Computed values

r2SCAN+D3(BJ)-ATM run on orthorhombic Zr4CN in Cmmm finished: density of states within about 0.2 eV of the Fermi energy = 0.571 states/eV per atom
DFT-r2SCAN run on monoclinic Sc4PAsBi2 in P2/m finished: formation energy per atom = -1.23 eV per atom
HSE06+D3 run on trigonal Mg2Al2S3Te2 in P-3m1, under an applied pressure of 3 GPa finished: cell volume per atom = 22.3 Å³/atom
DFT-HSE06 run on rock-salt zinc monoxide in Fm-3m finished: computed band gap = 2.65 eV; vs measured: ZnO (wurtzite, P63mc): band gap = 3.4 eV (300 K)
PET-OMAD-S (machine-learned potential) run on orthorhombic Cs2Au2ZnHgTe4 in C222 finished: transverse elastic wave velocity in the polycrystal = 0.801 km/s, Debye characteristic temperature from elastic data = 82.32 K
optB88-vdW run on monoclinic MoNiSi2 in Cm (remark: doubtful: it includes the strain energy of another functional's geometry) finished: formation energy per atom = -0.18 eV per atom
DFT-r2SCAN run on orthorhombic KAuH2 in Immm finished: softest optical mode frequency at q = 0 (negative if unstable) = -57.69 cm⁻¹, mean clamped-ion dielectric constant = 4.686, direction-averaged n(0) = 2.165
MACE-MPA-0 (machine-learned potential) run on cubic Fe3Zn in Pm-3m finished: cell volume per atom = 12.2 Å³/atom
optPBE-vdW run on CuGeTe in Pmn21 finished: density of states within about 0.2 eV of the Fermi energy = 0.506 states/eV per atom
HSEsol run on tetragonal ScZr4 in I4/m (remark: without LO-TO splitting) finished: highest optical phonon frequency at Γ = 211 cm⁻¹
rVV10 run on Zr3SSe5 in P3m1 finished: softest optical mode frequency at q = 0 (negative if unstable) = 21.41 cm⁻¹
r2SCAN+D3(BJ) run on rhombohedral Sr2LaNbO6 in R-3 (remark: without LO-TO splitting) finished: highest optical phonon frequency at Γ = 765 cm⁻¹
PET-OMat-S (machine-learned potential) run on cubic SbRh3 in Pm-3m, biaxial ε∥ = -1.2%, (001) plane (remark: without LO-TO splitting) finished: highest optical phonon frequency at Γ = 226 cm⁻¹
DFT-r2SCAN run on orthorhombic TaPt5 in Cmmm finished: a-axis lattice constant = 3.932 Å, unit cell dimension b = 11.83 Å, c = 4.009 Å, mass density = 20.59 g cm⁻³, average distance from each atom to its closest neighbor = 2.738 Å, shortest Ta–X distance (X in the first shell) = 2.717 Å
DFT-HSE06 run on monoclinic Rb4RuO4 in C2/m, +3.38% shear, axes [100] and [010] finished: softest optical mode frequency at q = 0 (negative if unstable) = 71.01 cm⁻¹
r2SCAN+D3(BJ)-ATM run on scrutinyite-type tin(IV) oxide, +5.4% shear, axes [010] and [100] finished: ΔE vs. the undeformed cell = 13.70 meV atom⁻¹, stress in shear = 6.861 GPa
DFT-r2SCAN run on FeSi-type ruthenium monosilicide, ε_[110] = -1%, uniaxial finished: ΔE vs. the undeformed cell = 1.265 meV atom⁻¹, uniaxial stress σ (positive in tension) = -3.121 GPa
optB88-vdW run on rhombohedral potassium metaniobate in R-3 finished: cell volume per atom = 15.4 Å³/atom; vs measured: KNbO3 (P4mm): volume = 12.98 Å³/atom (diffraction)
DFT (LDA) run on tetragonal Mg2Sc2Ag3Zn in P-4m2 finished: cell volume per atom = 17.2 Å³/atom
WC run on tetragonal Y2CuZn in P4/mmm finished: density of states within about 0.2 eV of the Fermi energy = 0.911 states/eV per atom, Fermi velocity averaged over the Fermi surface = 3.112 10⁵ m/s
HSE06+D3(BJ) run on trigonal NbPt2S3Se3 in P3m1 finished: cell volume per atom = 18.8 Å³/atom
DFT-r2SCAN run on tetragonal Al4Sn2TeS in I-4 (remark: without LO-TO splitting) finished: highest optical phonon frequency at Γ = 344 cm⁻¹
DFT-PBEsol run on trigonal Ga2AlPSb2 in P3m1, +1.5% axial strain along [1-100] at fixed cross-section finished: density of states within about 0.2 eV of the Fermi energy = 0.048 states/eV per atom, ΔE vs. the undeformed cell = 1.819 meV atom⁻¹, uniaxial stress σ (positive in tension) = 1.496 GPa
DFT-PBEsol run on cubic LaEu3Po4 in Pm-3m finished: computed band gap = 0.00 eV
DFT-HSE06 run on monoclinic Ca4Sn2TeSe5 in C2/m finished: formation energy per atom = -1.50 eV per atom
AM05 run on monoclinic Sr2ZrTiO6 in Pm finished: mh* (harmonic average over directions) = 2.842 mₑ
DFT-PBEsol run on monoclinic Ga7Sn3 in C2/m (remark: without LO-TO splitting) finished: highest optical phonon frequency at Γ = 142 cm⁻¹
DFT-HSE06 run on tetragonal TiTaCd2 in P4/mmm (remark: doubtful: the cell isn't fully relaxed) finished: formation energy per atom = 0.12 eV per atom
DFT-HSE06 run on monoclinic Ba2ZnO2Cl2 in C2/m finished: computed band gap = 5.47 eV
DFT-HSE06 run on monoclinic BeP in C2/m finished: computed band gap = 0.00 eV
DFT-r2SCAN run on trigonal Ca3Ga3Ge2SbO14 in P321, fixed Sr3Ga3Ge2SbO14 cell finished: computed band gap = 3.59 eV
DFT-r2SCAN run on tetragonal K2TlInCl8 in I-4, under an applied pressure of 2 GPa finished: cell volume per atom = 27.6 Å³/atom